First-principles data

Within LDA, rhombohedral KCrF6 [R-3] (parallel spins) is found to have a maximum site-projected spin moment of 0.797 Bohr magnetons.

orthorhombic Cs2UO4 [Cmmm] was studied in SevenNet-l3i5 (machine-learned potential), where its softest optical mode frequency at q = 0 (negative if unstable) equals 36.50 1/cm.

Rh2RuAl4 [R3m] (-1% biaxial strain in the (0001) plane) was studied in HSE06, where its volume equals 14.1 Å³/atom.

Experiment gives unstrained Cr2Se3 (R-3) an ordered moment of 2.6 μB (for Cr, 6.5 K, quoted from the magnetic structure study of Adachi et al.). Within r²SCAN, rhombohedral Cr2Se3 ((0001) biaxial strain, ε = -1%) is found to have a near-Fermi-level density of states (DOS, window half-width ≈ 0.2 eV) of 0.078 states/eV per atom, a degree of spin polarisation around EF of 94.17 % and a maximum site-projected spin moment of 3.167 Bohr magnetons.

Within PET-OMAD-S (machine-learned potential), orthorhombic Ti5Ru6 [Immm] ((100) biaxial strain, ε = -1%) is found to have a volume of 14.5 Å³/atom.

Within r2SCAN+rVV10, tetragonal HfNi2Al5 [I4/mmm] ((001) biaxial strain, ε = -3%) is found to have a volume of 13.6 Å³/atom.

In experiments on CdSe (P63mc), the volume is 28.05 Å³/atom (diffraction). Within MACE-MPA-0+D3(BJ) (machine-learned potential), zinc blende CdSe is found to have a volume of 28.9 Å³/atom.

Within EAM (force field), tetragonal ZrPt5Ag2 [I4/mmm] is found to have an elastic modulus C44 of 41.38 GPa, a polycrystalline Poisson's ratio ν (Hill average) of 0.415, a polycrystalline longitudinal sound velocity of 3.459 km/s, a polycrystalline transverse sound velocity of 1.321 km/s and a Debye temperature (elastic) of 176.0 K.